Task: estimate the r2SCAN result for Hf5C2Ge2Sn (R3m).
Answer: crystallographic density Dx 9.611 g/cm^3, average distance from each atom to its closest neighbor 2.373 Å, unit cell dimension a 3.354 Å, length of lattice vector c 62.80 Å and average distance from the Hf site to its first coordination shell 2.412 Å

Task: estimate the PBEsol result for tungsten(VI) oxide (P4/nmm).
Answer: total energy with respect to the P21/c structure 3.84 meV/atom

Task: estimate the PBE result for bcc tin (Im-3m) (P = 0.5 GPa) (remark: doubtful).
Answer: H − H(Pm-3m) -32.47 meV/atom

Task: estimate the r2SCAN result for Ca2Sc2CAs2 (P-6m2).
Answer: volume 23.3 Å^3/atom

Q: What does HSE06 give for GaB2As3 (P3m1) (in the AlB2As3 lattice)?
A: The computed band-gap energy is 0.79 eV.

Q: What does WC give for MnFe (P4/mmm) (remark: doubtful)?
A: The computed band-gap energy is 0.00 eV.

Q: What does PBEsol give for FeCo2Mn (C2/m) (on the lattice of FeCo2Pd)?
A: The net magnetization is 2.19 μB/atom.

Q: What does PBE give for Cs2BaPbCl6 (P4/mmm) (at 6 GPa)?
A: The dilatation ΔV/V is -17.93 %.

Q: What does PBE0@PBE give for AlInGa4As6 (Cm) ((001) in-plane biaxial strain of +1.2%)?
A: The computed minimum vertical band gap is 1.705 eV.

Task: estimate the rev-vdW-DF2 result for Pt3PdGeSi3 (Pm).
Answer: ΔEf -0.55 eV/atom

Task: estimate the PET-OMat-S+D3(BJ) (machine-learned potential) result for Ta2O5 (Cmmm) (+1% biaxial strain in the (100) plane).
Answer: volume 14.2 Å^3/atom
In the lab, unstrained Ta2O5 (Pmmm) shows a volume of 12.73 Å³/atom (diffraction).

Task: estimate the GW (G0W0@PBE) result for SrGeTi2O6 (P4mm).
Answer: computed band-gap energy 2.97 eV

Q: What does PBE give for Pb3Se2Te (Immm)?
A: The volume is 31.7 Å^3/atom.

Q: What does r2SCAN give for lead(II) chloride (Fm-3m) (uniaxial strain ε = -3% along [110])?
A: The strain energy per atom is 2.280 meV/atom and the σ_uniaxial (tensile > 0) is -0.793 GPa.

Q: What does HSEsol give for Hf3Si3N8 (Pm)?
A: The computed minimum vertical band gap is 3.338 eV.

Task: estimate the PBE result for Ni3Cu3Al2 (P-4m2) (remark: doubtful: it includes the strain energy of another functional's geometry).
Answer: ΔEf -0.33 eV/atom

Task: estimate the LDA result for AgCuO4 (Imma) (remark: doubtful: it includes the strain energy of another functional's geometry).
Answer: ΔEf -0.01 eV/atom

Task: estimate the LDA result for gallium nitride (P63/mmc) (P = 3 GPa).
Answer: computed band-gap energy 1.20 eV
In experiments on GaN (phase not stated) at ambient pressure, the band gap is 3.4 eV (direct, approximate).

Q: What does MACE-MPA-0 (machine-learned potential) give for SrAl2ZrO6 (P4/mmm)?
A: The B0 is 182 GPa.

Task: estimate the PBE result for ordered Ge0.5Si2.5N4 (Pm) (ε = +3% along [010], all other strain components zero) (remark: without LO-TO splitting).
Answer: highest-frequency Γ mode without LO–TO splitting 983 1/cm

Task: estimate the PBE result for PbHfO2S (P4/mmm).
Answer: unit cell dimension a 4.136 Å, length of lattice vector c 5.206 Å, crystallographic density Dx 8.385 g/cm^3, average distance from each atom to its closest neighbor 2.346 Å, minimum distance from S to its nearest neighbors 2.603 Å and distance from S to its farthest first-shell neighbor 2.925 Å

Task: estimate the PBEsol result for Zr2PdNi (P4/mmm).
Answer: electronic density of states near the Fermi level (within about 0.2 eV) 1.187 states/eV per atom, ⟨vF⟩ 3.514 10⁵ m/s, Hill shear modulus 13.58 GPa, polycrystalline Young's modulus (Hill) 39.55 GPa, C11 155.9 GPa and C12 145.9 GPa

Q: What does PBE give for MnPd (R-3m) (remark: not the ground state)?
A: The net magnetization is 2.10 μB/atom.

Task: estimate the PBE result for CdZnAl4O8 (F-43m) (+4.5% uniaxial strain along [110]).
Answer: strain energy per atom 12.90 meV/atom and σ_uniaxial (tensile > 0) 8.941 GPa

Task: estimate the PBE result for ordered Sn0.5Ge0.5 (Pmma) (+1.5% shear deformation between [100] and [010]).
Answer: strain energy per atom 0.426 meV/atom and τ 0.297 GPa

Q: What does PBEsol give for GaAlNP (Pm)?
A: The minimum distance from N to its nearest neighbors is 1.884 Å and the distance from N to its farthest first-shell neighbor is 2.169 Å.

Task: estimate the PBEsol result for hcp Y (P63/mmc) (-1.5% uniaxial strain along [11-20]) (remark: without LO-TO splitting).
Answer: highest-frequency Γ mode without LO–TO splitting 149 1/cm

Task: estimate the PBE result for LiNbS2 (P-6m2) (remark: doubtful: it includes the strain energy of another functional's geometry).
Answer: relative energy vs. P63/mmc ordering 287.4 meV/atom

Task: estimate the PBEsol result for orthorhombic zinc germanium nitride (+1.5% shear deformation between [001] and [010]).
Answer: directionally averaged hole effective mass (harmonic mean) 0.492 m_e, strain energy per atom 0.702 meV/atom and τ 1.314 GPa

Task: estimate the PBE result for Ga2AlP3 (P3m1) (-1% biaxial strain in the (11-20) plane).
Answer: volume 20.6 Å^3/atom

Task: estimate the r2SCAN result for Bi4PO4I (C2/m).
Answer: computed minimum vertical band gap 0.590 eV

Q: What does r2SCAN+rVV10 give for Pd2Pt2GeSi3 (Pm)?
A: The electronic density of states near the Fermi level (within about 0.2 eV) is 0.266 states/eV per atom.